| formula | symmetry | system | theory | remark | highest zone-center phonon frequency [cm⁻¹] | experiment |
|---|---|---|---|---|---|---|
| cubic NiMo | Pm-3m | - | EAM (force field) | without LO-TO splitting | 232 | - |
| trigonal ordered Hg0.5Zn0.5S | P3m1 | - | PBE | without LO-TO splitting | 307 | - |
| cubic TiWIrAl | F-43m | - | PBEsol | without LO-TO splitting | 322 | - |
| TiRhAl2 | P4/mmm | on the lattice of TiAgAl2 | MACE-MPA-0 (machine-learned potential) | without LO-TO splitting | 286 | - |
| cubic YPtAs | F-43m | - | PET-OMAD-S (machine-learned potential) | without LO-TO splitting | 196 | - |
| TiN | - | uniaxial strain ∥ [111]: +2.4% | GFN1-xTB (tight binding) | without LO-TO splitting | 277 | - |
| Hf2NbC2N | P3m1 | - | PBEsol | without LO-TO splitting | 633 | - |
| C54 RuAl2 | - | - | PET-OMAD-S (machine-learned potential) | without LO-TO splitting | 458 | - |
| wurtzite MgSe | - | at 6 GPa | PBEsol | without LO-TO splitting | 324 | - |
| Li2PtAl | F-43m | - | optB88-vdW | without LO-TO splitting | 440 | - |
| rhombohedral NaYSe2 | R-3m | - | PBEsol | without LO-TO splitting | 218 | - |
| BeTe | F-43m | - | LDA | without LO-TO splitting | 488 | BeTe (F-43m): highest zone-centre phonon = 461 cm⁻¹ (film, Raman scattering) |
| hexagonal WC | P-6m2 | - | r²SCAN | without LO-TO splitting | 619 | - |
| AgRu3 | I4/mmm | - | PBEsol | without LO-TO splitting | 230 | - |
| antifluorite Be2B | Fm-3m | - | PBEsol | without LO-TO splitting | 706 | - |
| cubic LaH2 | - | biaxially strained by -1% in the (001) plane | PET-MAD-S 1.6 (machine-learned potential) | without LO-TO splitting | 969 | - |
| trigonal GaBPSb | P3m1 | - | PBEsol | without LO-TO splitting | 669 | - |
| löllingite-type RuAs2 | - | biaxially strained by -1% in the (001) plane | PET-MAD-S 1.6 (machine-learned potential) | without LO-TO splitting | 318 | - |
| marcasite-type RuP2 | Pnnm | - | PBEsol | without LO-TO splitting | 509 | - |
| cubic YAl2 | Fd-3m | - | PET-OMAD-S (machine-learned potential) | without LO-TO splitting | 384 | - |
| trigonal AgCu2Al | P-3m1 | - | EAM (force field) | without LO-TO splitting | 265 | - |
| trigonal IrCuAl | P3m1 | - | PBEsol | without LO-TO splitting | 369 | - |
| antifluorite Mg2Sn | - | biaxially strained by -1.5% in the (001) plane | PBEsol | without LO-TO splitting | 227 | unstrained Mg2Sn (antifluorite, Fm-3m): highest zone-centre phonon = 221 cm⁻¹ (ceramic, 300 K, Raman spectroscopy) |
| B20 PtAl | - | - | PET-OMAD-S (machine-learned potential) | without LO-TO splitting | 334 | - |
| cubic Ag3Sn | Pm-3m | - | PET-OMAD-S (machine-learned potential) | without LO-TO splitting | 161 | - |
| rock-salt KF | - | - | PBEsol | without LO-TO splitting | 183 | highest zone-centre phonon = 185.8 cm⁻¹ |
| LiO3Br | R3m | - | PBEsol | without LO-TO splitting | 799 | - |
| cubic HfNiGe | F-43m | - | r²SCAN | without LO-TO splitting | 248 | - |
| tetragonal VAlN2 | P-4m2 | - | MACE-MPA-0 (machine-learned potential) | without LO-TO splitting | 602 | - |
| AlB2-type YB2 | P6/mmm | - | r²SCAN | without LO-TO splitting | 612 | - |
| orthorhombic ordered Ga0.5Al0.5Sb | C222 | - | PBEsol | without LO-TO splitting | 257 | - |
| B2 MgAg | - | biaxially strained by +4.5% in the (001) plane | PET-MAD-S 1.6 (machine-learned potential) | without LO-TO splitting | 192 | - |